DFT results

tetragonal TaVO4 (#119), -3% isotropic strain within the (110) plane
functional: MACE-MPA-0 (machine-learned potential)
volume: 12.5 Å³ per atom

orthorhombic Ta2O5 (#65), +3% strain applied along the [100] axis
functional: DFT (PBEsol)
calculated band gap: 2.04 eV
experimental value: unstrained Ta2O5 (phase not stated): band gap 3.9 eV

tetragonal MoTiZr2N4 (#119)
functional: AM05
calculated band gap: 0.00 eV

gray antimony (Sb)
functional: DFT (r2SCAN)
volume: 31.5 Å³ per atom
experimental value: volume 30.14 Å³/atom (diffraction)

B1 AgCl, -1.5% isotropic strain within the (110) plane
functional: DFT (PBE)
energy relative to the unstrained cell: 1.208 meV/atom
mean in-plane stress, positive in tension: -0.491 GPa

monoclinic Ga6Te2Se3S (#8)
functional: r²SCAN+D3(BJ)
mean distance from the Ga site to its 4 nearest neighbours: 2.487 Å

Rb3GdCl6 (Fm-3m)
functional: PBE+U
net moment: 0.70 μB per atom

tetragonal Sn2Cu (#139), at the lattice parameters of AgSn2
functional: DFT (PBE)
calculated band gap: 0.00 eV

monoclinic ZrHf5N6 (#10), -0.5% strain applied along the [010] axis
functional: DFT (r2SCAN)
longest distance from N to its first shell of neighbours: 2.315 Å
mean transverse strain: 0.142 %

SnSO4, sheet, +0.5% biaxial strain in its plane
functional: DFT (PBEsol)
calculated smallest direct gap: 4.449 eV

Ruddlesden-Popper SnSr2O4 (#139), +2% isotropic strain within the (001) plane
functional: DFT (r2SCAN)
volume: 15.3 Å³ per atom

rocksalt NiO, -0.8% isotropic strain within the (110) plane
functional: rigid-ion Morse (force field)
remark: not the ground state
energy relative to the unstrained cell: 1.446 meV/atom
mean in-plane stress, positive in tension: -3.187 GPa